We ran r2SCAN on the (100) face of Cd₂SnGeAs₄ (I-42m) (slab thickness = 14.7 Å) (remark: doubtful: the gap is so narrow that the bands may be crossed or inverted) and found that its calculated electronic band gap is 0.11 eV. We ran r2SCAN on the (100) face of SrPdAuSi₂ (I-4m2) (slab thickness = 4.3 Å) (remark: doubtful) and found that its WF is 3.67 eV. When CuMnVO4 (Cmcm) is calculated with r2SCAN (remark: not the ground state), the cell length a is 5.806 Å, the unit cell dimension b is 8.673 Å and the unit cell dimension c is 6.356 Å. As measured, it has a = 5.787, b = 8.807, c = 6.41 Å (293 K, diffraction, on the paper's own axes). We ran rev-vdW-DF2 on Nb₃W₆TaMo₂ (Immm) (remark: doubtful: it includes the strain energy of another functional's geometry) and found that its formation enthalpy is -0.08 eV per atom. We ran HSE06 on SmTlS₂ (R-3m) and found that its electronic DOS in a window of about ±0.2 eV centered on the Fermi energy is 0.768 states/eV per atom, its spin polarization near the Fermi level is 89.10 % and its largest local magnetic moment (spin contribution) is 5.307 μ_B. When a neutral selenium vacancy in HfTiS₂Se₂ (P2/m) (24-atom simulation cell, with respect to the elemental phases) is calculated with PET-OMAD-S (machine-learned potential) (remark: doubtful: it includes the strain energy of another functional's geometry), the formation energy is 2.20 eV. We ran HSEsol on an atomically thin sheet of AsO₂ (Pnma) (1L nanosheet) and found that its calculated electronic band gap is 5.46 eV. When the (100) face of Ti₂Nb₃Ru₅ (C2/m) (slab thickness = 12.9 Å) is calculated with r2SCAN, the surface formation energy is 2.52 J m⁻². When the (0001) face of Pd₂CuSn₄ (R-3m) (slab thickness = 9.0 Å) is calculated with PBEsol, the WF is 4.13 eV. We ran SOGGA11 on Y₃Si (Pnma) and found that its electronic DOS in a window of about ±0.4 eV centered on the Fermi energy is 1.202 states/eV per atom. We ran r2SCAN on a neutral Pd-on-Sb antisite (site 2 of 2) in Pd12InSb3 (P4/mmm) (32-atom cell) and found that its average nearest-neighbor outward relaxation at the defect site is -0.015 Å and its largest atomic shift in the host crystal is 0.525 Å. When HfPt₂O₆ (P-31m) is calculated with PBEsol (remark: doubtful), the electron band mass is 0.79 m_0. We ran PBEsol on Ca₃Cu₄ (R-3) and found that its cell length a is 13.55 Å and its unit cell dimension c is 5.328 Å. We ran LDA on InGa₃Se₄ (Cm) and found that its harmonic average of the effective mass of holes over crystal directions is 0.198 m_0. We ran HSE12 on a neutral Se vacancy (next to 3 Sb) in a sheet of InSbSSe2 (35-atom cell) and found that its calculated largest eigenvalue gap in the neighborhood of the Fermi level is 1.440 eV and its calculated occupied-unoccupied gap is 1.440 eV. We ran r2SCAN+D3(BJ) on a neutral Tl vacancy in Rb2NaTlF6 (Fm-3m) (40-atom cell) and found that its calculated largest eigenvalue gap in the neighborhood of the Fermi level is 4.223 eV. When In₄AlP₃Sb₂ (I-4m2) is calculated with PBEsol (remark: doubtful: the gap is so narrow that the bands may be inverted), the harmonic average of the effective mass of holes over crystal directions is 0.064 m_0. When the (110) surface of SrNiSi (P213) (8.8 Å film) is calculated with r2SCAN, the surface formation energy is 1.09 J m⁻². We ran r2SCAN+rVV10 on V₃Mo₅N₈ (P2/m) and found that its electronic DOS in a window of about ±0.4 eV centered on the Fermi energy is 0.359 states/eV per atom. We ran PBEsol on a neutral manganese antisite on the gallium site in Hf₂Mn₃Ga (R-3m) (24-atom simulation cell, with respect to the elemental phases) and found that its formation energy is 0.22 eV. We ran DD-r2SCANH on a neutral oxygen vacancy in Li₂BaTiO₄ (I-42m) (simulation box of 32 atoms) and found that its calculated largest eigenvalue gap in the neighborhood of the Fermi level is 3.655 eV and its calculated occupied-unoccupied gap is 3.615 eV. We ran r2SCAN on tellurium replacing phosphorus in a sheet of RhPCl₂ (1/9 substitution) and found that its total magnetization of the cell is 1 μ_B and its largest local magnetic moment (spin contribution) is 0.278 μ_B. When Ti₂VO₆ (Pnnm) is calculated with PBEsol, the wavenumber of the lowest-lying optical phonon at the Brillouin zone centre (negative if imaginary) is 72.85 cm-1. When Hf substituting for Ga in Ga2S2Te (I41md) (1 in 16) is calculated with PBEsol (remark: doubtful), the substitution energy E_sub is 0.16 eV.